DFT results

Sc3InAlN5 (Cm) / r²SCAN / calculated band gap: 1.32 eV
CaCO3 (Pnma) / PBE0@PBE / calculated band gap: 7.74 eV
In5Ga2P4As3 (R3m), (11-20) in-plane biaxial strain of +3% / GGA-PBE / calculated band gap: 0.00 eV
SnGeSi6 (P-42m) / r²SCAN / calculated band gap: 0.32 eV
SnC3 (P-4m2) / BLYP / calculated band gap: 0.26 eV
SnSiGe2 (R3m), (10-10) in-plane biaxial strain of -0.5% / PW91 / calculated band gap: 0.00 eV
marcasite-type OsP2 (Pnnm), +1% uniaxial strain along [100] / GW (G₀W₀@PBE) / calculated band gap: 0.98 eV [experiment: unstrained OsP2 (Pnnm): band gap 1.13 eV (powder, 298 K, diffuse reflectance)]
GaGe2SbSe5 (P3m1) / HSE / calculated band gap: 0.42 eV
Ga3V3N8 (P-6) / SCAN (remark: doubtful: the gap is so narrow that the bands may be crossed or inverted) / calculated band gap: 0.12 eV
TlSbTe2 (P4/mmm) / GGA-PBEsol / calculated band gap: 0.00 eV
ReWS2Se2, sheet / r²SCAN / calculated band gap: 0.00 eV
Y2HfSiO7 (Cm), uniaxially strained by -0.5% along [001] / PBE0@PBE / calculated band gap: 7.24 eV
Bi2Te2Se, sheet / GLLB-SC / calculated band gap: 1.90 eV
Cu6SeO5 (P3m1), at 1.5 GPa / revPBE+D3(BJ)+SOC / calculated band gap: 0.00 eV
Pb4Te3Se (Pm-3m) / GGA-PBE / calculated band gap: 0.17 eV
K2MgCrF6 (I4/mmm), at 10 GPa / LDA+U / calculated band gap: 2.32 eV
Hf3ZrO8 (C2/m), (001) in-plane biaxial strain of -2% / r2SCANh / calculated band gap: 5.36 eV
V8N5 (Cmmm) / optB86b-vdW / calculated band gap: 0.00 eV
scheelite SrWO4 (I41/a) / GW (G₀W₀@PBE) / calculated band gap: 6.49 eV
CdTeMoO6 (P-421m), +2.4% biaxial strain in the (001) plane / HSE06@PBE / calculated band gap: 4.60 eV [experiment: unstrained CdTeMoO6 (tetragonal, P-421m): band gap 3.59 eV]
magnesioferrite (MgFe2O4) / GGA-PBE (remark: not the ground state) / calculated band gap: 0.00 eV
CuAu-ordered CuInSe2, uniaxially strained by +1% along [001] / HSE / calculated band gap: 0.59 eV [experiment: unstrained CuInSe2 (chalcopyrite, I-42d): band gap 1.04 eV]
Ir2NiAg2Cu7 (Pmm2) / PW91 / calculated band gap: 0.00 eV
SbGaN2 (P3m1) / WC / calculated band gap: 0.21 eV